First-principles data

crystal; symmetry; system; method; volume [Å³ per atom]; experiment
FePt2Ni; P4/mmm; +0.5% biaxial strain in the (001) plane; DFT (LDA); 12.9; -
Ba3GeO; Pm-3m; -; revTPSS; 30.7; -
silica; Pna21; -; N12; 15.9; SiO2 (P3221): volume = 12.57 Å³/atom (diffraction)
BiSSb3Te5; R3m; -; SCAN+rVV10; 31.2; -
B2GeO6Zn; R-3; -; B3LYP; 9.0; -
BLaPtRh2; P4/mmm; -; DFT-r2SCAN; 15.9; -
GeIn4Sb2Se; I-42m; -; MS1; 32.5; -
WTa; Fd-3m; -; DFT (LDA); 16.1; -